- TcCuAl2 [P4/mmm]: DFT (r2SCAN) net transport spin polarization along the majority-spin direction 0.00 %, lowest Drude plasma frequency in any crystal direction 5.02 eV, highest Drude plasma frequency along any direction 5.08 eV, product of bulk resistivity and electron mean free path 13.4 10⁻¹⁶ Ω m², ρλ along the best axis 12.9 10⁻¹⁶ Ω m², ρ × λ (worst-case axis) 14.7 10⁻¹⁶ Ω m²
- monoclinic Ca2Rh2Sb [C2/c]: DFT (r2SCAN) net transport spin polarization along the majority-spin direction 0.00 %, lowest Drude plasma frequency in any crystal direction 1.68 eV, highest Drude plasma frequency along any direction 3.45 eV, product of bulk resistivity and electron mean free path 39.9 10⁻¹⁶ Ω m², ρλ along the best axis 24.1 10⁻¹⁶ Ω m², ρ × λ (worst-case axis) 67.0 10⁻¹⁶ Ω m²
- orthorhombic ScCoSi [Pnma]: DFT (r2SCAN) net transport spin polarization along the majority-spin direction 0.00 %, lowest Drude plasma frequency in any crystal direction 1.14 eV, highest Drude plasma frequency along any direction 1.52 eV, product of bulk resistivity and electron mean free path 53.4 10⁻¹⁶ Ω m², ρλ along the best axis 41.7 10⁻¹⁶ Ω m², ρ × λ (worst-case axis) 71.6 10⁻¹⁶ Ω m²
- tetragonal Fe2Co3 [I4/mmm]: DFT (r2SCAN) net transport spin polarization along the majority-spin direction 76 %, lowest Drude plasma frequency in any crystal direction 6.70 eV, highest Drude plasma frequency along any direction 6.85 eV, product of bulk resistivity and electron mean free path 9.3 10⁻¹⁶ Ω m², ρλ along the best axis 8.3 10⁻¹⁶ Ω m², ρ × λ (worst-case axis) 12.0 10⁻¹⁶ Ω m²
- cubic Fe3Ni13 [Im-3m]: DFT (r2SCAN) net transport spin polarization along the majority-spin direction 76 %, lowest Drude plasma frequency in any crystal direction 6.16 eV, highest Drude plasma frequency along any direction 6.16 eV, product of bulk resistivity and electron mean free path 8.8 10⁻¹⁶ Ω m², ρλ along the best axis 8.8 10⁻¹⁶ Ω m², ρ × λ (worst-case axis) 8.8 10⁻¹⁶ Ω m²
- LaZn2Al2 [I4/mmm]: DFT (r2SCAN) net transport spin polarization along the majority-spin direction 0.00 %, lowest Drude plasma frequency in any crystal direction 3.78 eV, highest Drude plasma frequency along any direction 5.17 eV, product of bulk resistivity and electron mean free path 17.6 10⁻¹⁶ Ω m², ρλ along the best axis 15.8 10⁻¹⁶ Ω m², ρ × λ (worst-case axis) 22.7 10⁻¹⁶ Ω m²
- D019 Co3Pt [P63/mmc]: DFT (r2SCAN) net transport spin polarization along the majority-spin direction 78 %, lowest Drude plasma frequency in any crystal direction 5.38 eV, highest Drude plasma frequency along any direction 6.27 eV, product of bulk resistivity and electron mean free path 11.4 10⁻¹⁶ Ω m², ρλ along the best axis 9.1 10⁻¹⁶ Ω m², ρ × λ (worst-case axis) 13.1 10⁻¹⁶ Ω m²
- aluminum: DFT (r2SCAN) net transport spin polarization along the majority-spin direction 0.00 %, lowest Drude plasma frequency in any crystal direction 12.33 eV, highest Drude plasma frequency along any direction 12.33 eV, product of bulk resistivity and electron mean free path 5.4 10⁻¹⁶ Ω m², ρλ along the best axis 5.4 10⁻¹⁶ Ω m², ρ × λ (worst-case axis) 5.4 10⁻¹⁶ Ω m² [measured: product of resistivity and mean free path 7.6 10⁻¹⁶ Ω m² (single crystal, by Fuchs' model, residual resistivity against thickness)]